Calculated properties

[TASK] CoCu5 intermetallic in P4/mmm: density of states within about 0.2 eV of the Fermi level = 0.403 states/eV per atom, spin polarisation near the Fermi level = -41.16 %, largest spin moment on one atom = 2.003 μB
[GW (G₀W₀@r2SCAN)] HfAuAl intermetallic in F-43m: computed band gap = 0.97 eV
[DFT-r2SCAN] KNS3 in R3m: density = 2.051 g/cm³, mean distance to the nearest neighbour = 1.995 Å, lattice constant a = 6.608 Å, lattice constant c = 9.590 Å, mean distance from the K site to its 16 nearest neighbours = 3.561 Å
[DFT-r2SCAN] Ti2Pt2GePb in R3m (remark: without LO-TO splitting): highest zone-center phonon = 288 cm⁻¹
[DFT-PBEsol] Sn2Ge2RuP4 in P1: longitudinal speed of sound in a polycrystal = 5.647 km/s, transverse speed of sound in a polycrystal = 3.286 km/s, elastic Debye temperature = 401.6 K
[PET-OMAD-S (machine-learned potential)] Pb2MgSnSe4 (lead magnesium tin selenide) in P2/m (remark: without LO-TO splitting): highest zone-center phonon = 180 cm⁻¹
[r2SCAN+D3(BJ)] Mg2HgPb intermetallic in Fm-3m: formation energy = -0.16 eV per atom
[DFT-HSE06] Cu3AuAl4 in P4/mmm, on the lattice of Rh3AuAl4: density of states within about 0.2 eV of the Fermi level = 0.271 states/eV per atom
[DFT-PBEsol] ZnCdHgAsI3 in Pm: electron effective mass = 0.12 electron masses
[DFT-HSE06] Au4In7Sb (gold indium antimonide) in P-43m: lowest optical phonon at the zone centre (negative if imaginary) = 50.11 cm⁻¹
[HSE06+BSE] K2NaTiOF5 in I4mm: binding energy of the lowest direct exciton = 3.955 eV, energy of the lowest bright exciton = 4.755 eV
[r2SCAN+rVV10] BaCaCuGe (barium calcium copper germanide) in R3m: volume = 32.2 Å³ per atom
[DFT-HSE06] Cs4H4TeS3 in Cm: mean distance from the Cs site to its first shell of neighbours = 3.401 Å
[r2SCAN+SOC] MnGaGe (manganese gallium germanide) in P4/nmm, (100) biaxial strain, ε = -3.6%: magnetic moment = 0.94 μB per atom; vs experimental value: unstrained MnGaGe (P4/nmm): saturation moment per atom 0.5533 μB (4.2 K, saturation magnetization)
[DFT-HSE06] ScInSe2 (scandium indium selenide) in P63/mmc: bulk modulus = 44 GPa
[PET-OMat-S (machine-learned potential)] HfSi3CGe3 in R3m (remark: without LO-TO splitting): highest zone-center phonon = 637 cm⁻¹
[DFT (LDA)] VNbC2 (vanadium niobium carbide) in P-6m2: formation energy = -0.33 eV per atom
[GAM] In2AlGaTe4 in Cm (remark: doubtful: it relaxed to a cell whose proportions differ from the given one's by over 8%): hole mass (harmonic mean over directions) = 0.781 m_e, shear modulus (Hill average) = 4.63 GPa, Young's modulus (Hill average) = 11.97 GPa, highest zone-centre vibration of the computed cell = 295.3 cm⁻¹, energy of mixing from InAlTe2 and InGaTe2 in the Cm structure = 1.729 meV/atom, Poisson's ratio (Hill average) = 0.292
[DFT-PBEsol] KCuH2 (potassium copper hydride) in C2/m, uniaxial strain ∥ [001]: +1%: longest distance from H to its first shell of neighbours = 1.699 Å, mean transverse strain = -0.097 %
[DFT (LDA)] InAlB2P4 in Pm: density of states within about 0.2 eV of the Fermi level = 0.048 states/eV per atom
[DFT (LDA)] orthorhombic SiS2 in Ibam, +1.8% shear strain between [100] and [010]: computed band gap = 2.53 eV
[DFT-HSE06] HfNbMo2 intermetallic in Fm-3m (remark: doubtful: it includes the strain energy of another functional's geometry): formation energy = 0.02 eV per atom
[DD-r2SCANH] Ag2In2SeSTe2 in P1: computed smallest direct gap = 1.218 eV
[PBEsol+SOC] LaYInZn intermetallic in F-43m: formation energy = -0.41 eV per atom
[rVV10] alpha-oxygen (O) (remark: doubtful): volume = 16.9 Å³ per atom
[MACE-MPA-0+D3(BJ) (machine-learned potential)] SbSBr in C2/m: lowest optical phonon at the zone centre (negative if imaginary) = 46.14 cm⁻¹
[DFT-PBEsol] SrAgSi (strontium silver silicide) in P63/mmc: formation energy = -0.35 eV per atom
[DFT-HSE06] AlNb2W3 in P4/mmm: computed band gap = 0.00 eV
[DFT-HSE06] Ir3CuAl4 intermetallic in P4/mmm, at the lattice parameters of Co3CuAl4: density of states within about 0.2 eV of the Fermi level = 0.149 states/eV per atom
[DFT-PBEsol] ZrNi2Si2 (zirconium nickel silicide) in I4/mmm, uniaxial strain ∥ [001]: +1.5%: resistivity times mean free path, ρλ (along c) = 7.286 10⁻¹⁶ Ω m², energy relative to the unstrained cell = 1.715 meV/atom, uniaxial stress, positive in tension = 2.650 GPa
[DFT-r2SCAN] MgLu2SnO6 (magnesium lutetium tin oxide) in R-3: computed smallest direct gap = 4.570 eV
[DFT (LDA)] B12AsP in R3m: computed band gap = 2.57 eV